| Formula | Space group | System | Theory | Remark | Result | measured |
|---|---|---|---|---|---|---|
| GaInTeS2 | Cmc21 | - | r2SCAN+rVV10 | - | compression modulus 34 GPa | - |
| CaTi2N3 | Immm | (011) surface | r2SCAN | - | work function φ 1.44 eV | - |
| CaSrO2 | P4/mmm | (110) slab | r2SCAN | - | specific surface energy 0.61 J m-2 | - |
| NdSb | Fm-3m | - | r2SCAN | - | enthalpy of formation -1.45 eV atom⁻¹ | formation enthalpy = -58.8 kcal/mol, or -1.27 eV/atom (NaCl type) |
| cristobalite-like GeSe2 | I-42d | - | r2SCAN+rVV10 | - | G-modulus 14 GPa; E 35 GPa | GeSe2 (amorphous): shear modulus = 10 GPa, Young's modulus = 27.5 GPa |
| KAsF6 | R-3 | (11-20) surface | r2SCAN | - | specific surface energy 0.12 J m-2 | - |
| perovskite VCdO3 | - | - | r2SCAN | - | mean atomic volume 10.6 A^3/atom | - |
| huntite CaMg3C4O12 | - | - | r2SCAN | - | enthalpy of formation -2.26 eV atom⁻¹ | formation enthalpy = -4548 kJ/mol (huntite, 298 K) |
| RuCuO4 | Cmmm | - | HSE06 | - | mean atomic volume 10.3 A^3/atom | - |
| InSbSe | Pnma | - | r2SCAN+rVV10 | - | net magnetization 0.00 μB/atom | - |
| S | P3221 | (21-30) surface | r2SCAN+rVV10 | - | specific surface energy 0.15 J m-2 | - |
| SiICl2 | C2/m | - | rev-vdW-DF2 | - | mean atomic volume 34.4 A^3/atom | - |
| Mo2TeSe3 | P3m1 | - | r2SCAN+rVV10 | - | enthalpy of formation -0.62 eV atom⁻¹ | - |
| ZnK4As2 | R-3m | - | r2SCAN+rVV10 | - | G-modulus 8 GPa; E 21 GPa | - |
| Ba8As5H | I-4 | - | r2SCAN | - | mean atomic volume 35.2 A^3/atom | - |
| pseudobrookite-type Ti2CoO5 | - | - | derived from the RPA on the spins' coupling (on r2SCAN+U's orbitals) | - | energy gain of the best antiparallel spin arrangement over parallel alignment in the random phase approximation 12 meV per magnetic atom | - |
| perovskite RhTbO3 | - | - | GW (G0W0@r2SCAN) | 4f levels left out | calculated E_gap 2.07 eV | - |
| Bi2Ba5O2 | C2/m | (111) slab | r2SCAN+rVV10 | - | specific surface energy 0.53 J m-2 | - |
| SnMgP2 | I-42d | - | the RPA on the bulk modulus (on r2SCAN's orbitals) | - | RPA bulk modulus 66.4 GPa | - |
| CaHBr | P4/nmm | - | the RPA on formation and cohesion (on r2SCAN's orbitals) | - | atomisation energy per atom within the random phase approximation (RPA) 3.21 eV atom⁻¹; formation energy in the random phase approximation -1.53 eV atom⁻¹ | - |
| Ti7Ni3 | P4/mmm | (105) surface, no spin | r2SCAN | - | work function φ 4.23 eV | - |
| Hf3Ni7 | P-1 | (01-1) surface, no spin | r2SCAN | - | specific surface energy 2.35 J m-2 | - |
| half-Heusler BiPtSc | - | - | r2SCAN | - | ρ 10.92 g/cc; decomposition energy ΔE_d (compound minus competing phases) -166 meV per atom; cohesive energy (E_coh) 5.05 eV atom⁻¹; electronic DOS g(E_F) 0.01 per eV per atom | - |
| FeSr2H6 | Fm-3m | - | r2SCAN | - | G-modulus 37 GPa; E 92 GPa | - |
| MnV2O4 | Fd-3m | - | r2SCAN | - | mean atomic volume 10.8 A^3/atom | volume = 11.04 Å³/atom (diffraction) |
| AlZn2CuSe4 | I-42m | - | HSE06's gap, shifted by Allen-Heine-Cardona theory (r2SCAN) and a learned potential's expansion (of a structure that only it relaxed) | - | band gap energy E_g at room temperature (phonons calculated with r2SCAN) 2.09 eV | - |
| InTi2 | P-3m1 | - | r2SCAN | - | ρ 6.24 g/cc; decomposition energy ΔE_d (compound minus competing phases) 11 meV per atom; cohesive energy (E_coh) 4.14 eV atom⁻¹; electronic DOS g(E_F) 0.57 per eV per atom | - |
| RbAlO2 | Fd-3m | - | r2SCAN | - | G-modulus 47 GPa; E 122 GPa | - |
| Li2BaSiTe4 | I-42m | - | HSE06 | - | calculated minimum direct band gap 1.36 eV; calculated SOC-corrected band gap 1.33 eV | - |
| KSrCO3F | P-6m2 | - | HSE06 | - | calculated minimum direct band gap 5.91 eV | optical gap = 6.36 eV (single crystal, UV transmission cut-off wavelength) |
| Sn2Te5 | R3m | - | rev-vdW-DF2 | - | enthalpy of formation -0.15 eV atom⁻¹ | - |
| AlYCaO4 | Aem2 | - | r2SCAN | - | ρ 4.65 g/cc; cohesive energy (E_coh) 6.53 eV atom⁻¹ | - |